Simulation summary

Task: estimate the r2SCAN result for CaGeMn2N4 (P1, No. 1).
Answer: atomic volume 11.3 Å^3/atom

Q: What does r2SCAN give for PSr2 (R-3m, No. 166)?
A: The atomic volume is 41.6 Å^3/atom.

Q: What does r²SCAN+rVV10 give for La2O5Sb (P-1, No. 2)?
A: The atomic volume is 14.5 Å^3/atom.

Task: estimate the r2SCAN result for Au3Pd2 (P4/mmm, No. 123).
Answer: atomic volume 16.6 Å^3/atom

Task: estimate the r2SCAN result for Ga3AlAs4 (I-42m).
Answer: atomic volume 22.8 Å^3/atom

Q: What does r2SCAN give for CuO5RuSr (C2/c, No. 15)?
A: The atomic volume is 12.9 Å^3/atom.

Q: What does r2SCAN give for Y2AlO4 (I4/mmm)?
A: The atomic volume is 11.3 Å^3/atom.

Task: estimate the r2SCAN result for MoO6Y2 (P2/c, No. 13) (no spin).
Answer: atomic volume 12.4 Å^3/atom
Measurements on MoO6Y2 (C2/c) find a volume of 12.70 Å³/atom (diffraction).

Task: estimate the r²SCAN+rVV10 result for In2O7W (I4/m, No. 87).
Answer: atomic volume 13.8 Å^3/atom

Task: estimate the r2SCAN result for AgKNO4Rb (Pca21, No. 29).
Answer: atomic volume 17.8 Å^3/atom

Task: estimate the r2SCAN result for Fe5GdHf4 (P4/mmm, No. 123).
Answer: atomic volume 16.5 Å^3/atom

Task: estimate the r2SCAN result for Ag2MgO2 (P-1, No. 2).
Answer: atomic volume 14.1 Å^3/atom

Task: estimate the r²SCAN+rVV10 result for BiGeSe4 (P21/c).
Answer: atomic volume 29.2 Å^3/atom

Q: What does r2SCAN give for As3Mo4 (C2/m, No. 12)?
A: The atomic volume is 15.9 Å^3/atom.

Task: estimate the r²SCAN+rVV10 result for As2Au2Hg (C2/m, No. 12).
Answer: atomic volume 23.0 Å^3/atom

Q: What does r²SCAN+rVV10 give for BiMoO3 (P21/c)?
A: The atomic volume is 14.3 Å^3/atom.

Q: What does r2SCAN give for Co2N3NbSr (P4/nmm, No. 129)?
A: The atomic volume is 12.4 Å^3/atom.

Q: What does r2SCAN give for RhSbSc2 (Fm-3m, No. 225)?
A: The atomic volume is 19.5 Å^3/atom.

Task: estimate the PBEsol result for Sc3Co3Ge2As (P-62m).
Answer: atomic volume 14.7 Å^3/atom

Task: estimate the r²SCAN+rVV10 result for SiS (silicon monosulfide) (Cmcm, No. 63).
Answer: atomic volume 22.2 Å^3/atom

Q: What does r²SCAN+U give for BaFe2O6Ti (R3m, No. 160)?
A: The atomic volume is 12.0 Å^3/atom.

Task: estimate the PBEsol result for Mn7Se8 (C2/m, No. 12).
Answer: atomic volume 17.6 Å^3/atom

Task: estimate the r²SCAN+rVV10 result for NbCuAu3As3 (Cm).
Answer: atomic volume 17.8 Å^3/atom

Q: What does r²SCAN+rVV10 give for P2S7Sn (P1, No. 1)?
A: The atomic volume is 23.2 Å^3/atom.

Q: What does r2SCAN give for LaRu2 (P63/mmc)?
A: The atomic volume is 18.8 Å^3/atom.
When LaRu2 (Fd-3m) is measured, the volume is 19.05 Å³/atom (diffraction).

Task: estimate the r2SCAN result for B3C2Nb4 (Cmcm, No. 63).
Answer: atomic volume 10.6 Å^3/atom
Experiment gives it a volume of 10.55 Å³/atom (diffraction).

Task: estimate the r²SCAN+rVV10 result for As5GaSn3 (P21, No. 4).
Answer: atomic volume 23.9 Å^3/atom

Q: What does r2SCAN give for AlCoMn2 (P42/mnm, No. 136)?
A: The atomic volume is 13.0 Å^3/atom.

Q: What does r²SCAN+rVV10 give for IrRuSe4 (P2/m, No. 10)?
A: The atomic volume is 18.8 Å^3/atom.

Task: estimate the r2SCAN result for InN2Sc (I41/amd, No. 141).
Answer: atomic volume 12.0 Å^3/atom

Task: estimate the r2SCAN result for Au5BO4 (P-1, No. 2).
Answer: atomic volume 14.7 Å^3/atom

Q: What does r2SCAN give for Ruddlesden–Popper O7Sr3Ti2?
A: The atomic volume is 12.9 Å^3/atom.
Experimentally, it has a volume of 12.92 Å³/atom (diffraction).